Calculated properties

| crystal | space group | case | functional | remark | result | experimental value |
|---|---|---|---|---|---|---|
| alpha-SrAl₂O₄ | - | - | r²SCAN | - | lattice constant a 5.168 Å; lattice constant b 8.814 Å; lattice constant c 8.452 Å; density 3.554 g/cm³; mean distance to the nearest neighbour 1.861 Å; β of the conventional cell 93.47 ° | a = 8.447, b = 8.816, c = 5.163 Å (diffraction, on the paper's own axes) |
| InGaPAs | Cm | [001] axis strained uniaxially by +3% | MACE-MPA-0 (machine-learned potential) | - | volume 25.5 Å³/atom | - |
| RbO₄Cl | P4₂/nmc | - | LDA | doubtful: it includes the strain energy of another functional's geometry | energy of formation -0.96 eV/atom | RbO4Cl (Pnma): formation enthalpy = -437.19 kJ/mol (298 K) |
| Sc₂MoO₆ | I4̄2m | - | PET-OMAD-S (machine-learned potential) | - | elastic constant C44 51.37 GPa; Poisson's ratio (Hill average) 0.342; longitudinal speed of sound in a polycrystal 7.192 km/s; transverse speed of sound in a polycrystal 3.528 km/s; elastic Debye temperature 515.5 K | - |
| Ca₄MgCdP₂As₂ | Cm | under biaxial strain of +0.5% in the (001) plane | HSE | - | calculated band gap 2.01 eV | - |
| V₃GaC₂ | P6₃/mmc | - | GGA-PBEsol | - | density of states within about 0.4 eV of the Fermi level 0.519 states/eV per atom | - |
| Mn₃Fe₃Co₂Ni₂ | P4mm | under biaxial strain of -0.75% in the (001) plane | GGA-PBEsol | doubtful | lattice constant a 2.417 Å; lattice constant c 17.64 Å; density 9.148 g/cm³; mean distance to the nearest neighbour 2.417 Å; shortest distance from Ni to its first shell of neighbours 2.417 Å; longest distance from Ni to its first shell of neighbours 2.498 Å | - |
| LaN₂ | Fm3̄m | - | r²SCAN | - | density of states within about 0.2 eV of the Fermi level 1.387 states/eV per atom; mean Fermi velocity 3.103 10⁵ m/s | - |